DFT results

formula & symmetry & case & functional & remark & highest-frequency Γ mode without LO–TO splitting [cm-1] & experimental value \\
\hline
Ga4TeSe3 & P3m1 & -0.5% uniaxial strain along [0001] & PBE+D3(BJ) & without LO-TO splitting & 296 & - \\
InAlP2 & P3m1 & +1% biaxial strain in the (0001) plane, other dimensions held & DFT (PBE) & without LO-TO splitting & 415 & - \\
indium antimonide & F$\bar{4}$3m, #216 & on the lattice of GaSb & DFT-LDA & without LO-TO splitting & 235 & unstrained InSb (zinc blende, F-43m): highest zone-centre phonon = 180 cm⁻¹ (Raman spectroscopy) \\
cinnabar-type cadmium telluride & - & - & DFT-LDA & without LO-TO splitting & 183 & CdTe (F-43m): highest zone-centre phonon = 141 cm⁻¹ (Raman scattering) \\
GeSi$_{3}$ & P3m1, #156 & - & CHGNet 0.3.0 (machine-learned potential) & without LO-TO splitting & 368 & Si0.75Ge0.25 (diamond-type random alloy, Fd-3m): highest zone-centre phonon = 502 cm⁻¹ (film, 300 K, Raman scattering) \\
GaInSb2 & P3m1 & - & PET-OMAD-S (machine-learned potential) & without LO-TO splitting & 202 & - \\
KNaGeF$_{6}$ & F$\bar{4}$3m, #216 & -1.5% biaxial strain in the (001) plane, other dimensions held & DFT (PBEsol) & without LO-TO splitting & 609 & - \\
SrCaScTcO6 & F-43m & - & MACE-MPA-0 (machine-learned potential) & without LO-TO splitting & 804 & - \\